Simulation summary

Cu2SiS2Se [Imm2] was studied in MN12-SX, where its calculated energy band gap equals 1.4 eV.
Within mTASK, Ga2Al3As5 [I-4m2] is found to have a calculated lowest direct bandgap of 2.351 eV.
Within LDA, P2PbZn [I-42d] (+1% (001) biaxial strain) (remark: without LO-TO splitting) is found to have a highest optical phonon frequency at Γ of 345 cm^-1.
In4GaSb5 [Imm2] (+1.2% biaxial strain in the (001) plane) was studied in LDA, where its atomic volume equals 33 Å^3/atom.
Rh4Cu [I4/m] was studied in PBEsol, where its near-Fermi-level density of states (DOS, window half-width ≈ 0.4 eV) equals 1.268 states/eV per atom, its modulus of rigidity (Hill average) equals 131.7 GPa, its E_Hill equals 339.3 GPa, its c11 equals 410.1 GPa, its c12 equals 185.9 GPa and its c13 equals 204.5 GPa.
Within r²SCAN+rVV10, CrMoS8Sn2 [P3m1] (remark: not the ground state; doubtful: differences from other cells or methods may come from unequal k-meshes, smearings or other settings; without LO-TO splitting) is found to have a highest optical phonon frequency at Γ of 419 cm^-1.
Within HSE06+D3, BrC3N [P21/m] (P = 1 GPa) is found to have a calculated lowest direct bandgap of 4.743 eV.
Br2HK [I4/mcm] was studied in PET-MAD-S 1.6 (machine-learned potential), where its lowest optical phonon frequency at Γ (imaginary shown as negative) equals 38.93 cm^-1.
gallium niobate [I-4] (uniaxial strain ∥ [110]: +1%) was studied in PBEsol, where its atomic volume equals 25 Å^3/atom. In experiments on unstrained GaNbO4 (C2), the volume is 12.59 Å³/atom (diffraction).
Within HSE12s, CaF6Pd [Fm-3m] (remark: doubtful) is found to have an effective mass of electrons of 1.61 m_0.
Within PBEsol, lonsdaleite-type tin (remark: metallic, and in good metals electrons carry most of the heat; the lattice part leaves out scattering by electrons, so may be too high) is found to have a lowest optical phonon frequency at Γ (imaginary shown as negative) of 26.33 cm^-1, an average lattice thermal conductivity at 300 K of 14.74 W/(m·K), an in-plane (⊥ c) lattice thermal conductivity at 300 K of 14.69 W/(m·K), a lattice thermal conductivity in the c direction at 300 K of 14.84 W/(m·K) and an average lattice thermal conductivity of the isotopically pure crystal at 300 K of 15.49 W/(m·K). In the lab, Sn (I41/amd) shows a thermal conductivity of 0.64 W/(cm K) (293 K) and a thermal conductivity of 0.516 W/(cm K) (along c, 298.2 K). In the lab, Sn (β, I41/amd) shows a thermal conductivity of 74 W/(m K) (single crystal, in the basal plane, 298 K).
Within r2SCAN, Ge9Sn [I-4m2] is found to have a calculated energy band gap of 0.0 eV. In experiments on Ge0.9Sn0.1 (alloy, Fd-3m), the smallest direct gap is 0.53 eV (film, 59 nm, 82 K, photovoltage spectroscopy).
Zr2AlC MAX phase [P63/mmc] was studied in PBEsol, where its lowest optical phonon frequency at Γ (imaginary shown as negative) equals 68.03 cm^-1.
N3TaZn2 [Cmc21] was studied in HSE06, where its calculated energy band gap equals 3.5 eV. As measured, N3TaZn2 (alloy, P63mc) has a band gap of 2.4 eV (film, UV-Vis absorption).
Within r2SCAN, Cu2In2S2Se3Zn [Cm] (remark: without LO-TO splitting) is found to have a highest optical phonon frequency at Γ of 333 cm^-1.
Cu3Sc2Zr [P4/mmm] was studied in LDA, where its calculated energy band gap equals 0.0 eV.
gallium(II) selenide [C2/m] was studied in PET-MAD-S 1.6+D3(BJ) (machine-learned potential), where its atomic volume equals 25 Å^3/atom. In experiments on GaSe (P63/mmc), the volume is 24.24 Å³/atom (diffraction).
ScHfN2 [P4/mmm] was studied in PET-OMat-S (machine-learned potential), where its formation energy equals -2.0 eV atom⁻¹.
MgO6TeZr [P312] (+2% (11-20) biaxial strain) was studied in LDA, where its calculated lowest direct bandgap equals 2.480 eV.
Within HSE06, SnTe [R3m] is found to have a calculated lowest direct bandgap of 0.514 eV. Measurements on SnTe (NaCl type, Fm-3m) find a band gap of 0.3 eV.
Within HSE06, AuCuMgSc [F-43m] (remark: without LO-TO splitting) is found to have a highest optical phonon frequency at Γ of 259 cm^-1.
MnSe2 [P63/mmc] was studied in HSE06 (remark: not the ground state), where its net magnetization equals 1.0 μB/atom. Measurements on MnSe2 (P-3m1) find a saturation moment per atom of 1.3 μB (monolayer, film, approximate, MBE-grown on GaSe-seeded GaAs).
F4O4P3Sb [P1] (fixed SbAs3O4F4 cell) was studied in HSE06+D3(BJ) (remark: without LO-TO splitting), where its highest optical phonon frequency at Γ equals 965 cm^-1.
Within LDA, CGaTi3 [Cmcm] (-2.4% uniaxial deformation along [001], cell otherwise fixed) is found to have a near-Fermi-level density of states (DOS, window half-width ≈ 0.2 eV) of 0.706 states/eV per atom.